First-principles data

crystal & space group & system & theory & remark & result & measured \\
\hline
ErPtSb & F4̄3m & - & r2SCAN & - & volume 23.4 Å³/atom & - \\
B₂O₆PtSr & R3̄ & - & r2SCAN & - & formation energy -2.24 eV/atom & - \\
Fe₅In₄Mn & P4/mmm & - & PBEsol & - & magnetic moment 1.18 μB/atom & - \\
S₂W₃ & I4/mmm & - & r2SCAN & - & density of states within about 0.2 eV of the Fermi level 0.770 states/eV per atom & - \\
Mo₂Ti & P6₃/mmc & - & PET-OMat-S (machine-learned potential) & - & elastic constant C44 44.12 GPa; Poisson's ratio (Hill average) 0.372; longitudinal speed of sound in a polycrystal 5.769 km/s; transverse speed of sound in a polycrystal 2.604 km/s; elastic Debye temperature 340.7 K & - \\
Al₃Fe₂Mn & Cmmm & under 4 GPa & PBEsol & - & magnetic moment 0.52 μB/atom & - \\
trilead tetraoxide & Pbam & under 3 GPa & HISS & - & calculated band gap 2.25 eV & Pb3O4 (P42/mbc) at ambient pressure: band gap 2.1 eV (diffuse reflectance spectroscopy) \\
C6Cl4F8N2O6 & P-1 & - & HSE06+D3(BJ) & - & calculated band gap 5.71 eV & - \\
Ag₈CaSr₃ & C2 & under 2 GPa & BEEF-vdW & - & density of states within about 0.4 eV of the Fermi level 0.390 states/eV per atom & - \\
C₄N₅S₃ & P1̄ & - & r2SCAN+D3(BJ) & - & volume 13.5 Å³/atom & volume 14.26 Å³/atom (293 K, diffraction) \\
Ag2ZnGa2S5 & Cm & -1.5% biaxial strain in the (001) plane, other dimensions held & r2SCAN & - & hole mass (harmonic mean over directions) 0.803 m_e; mean in-plane stress, positive in tension -2.459 GPa & - \\
Ag₃HfKTe₄ & P4̄3m & - & PET-MAD-S 1.6 (machine-learned potential) & - & shear modulus (Hill average) 1.28 GPa; Young's modulus (Hill average) 3.78 GPa; elastic constant C11 31.93 GPa; elastic constant C12 24.02 GPa; elastic constant C44 0.45 GPa; Poisson's ratio (Hill average) 0.476 & - \\
AlCoRu & Cmcm & - & r2SCAN+rVV10 & doubtful: it includes the strain energy of another functional's geometry & formation energy -0.23 eV/atom & - \\
C₄H₁₂F₄O₂Te₂Ge₂ & P1̄ & under 4.5 GPa & rVV10 & doubtful & hole mass (harmonic mean over directions) 1.890 m_e & - \\
Co₃O₄Sr & Cmmm & - & MACE-MPA-0 (machine-learned potential) & - & lowest optical phonon at the zone centre (negative if imaginary) 44.32 cm⁻¹ & - \\
Ag₈Ga & I4/mmm & - & r2SCAN & - & formation energy 0.01 eV/atom & - \\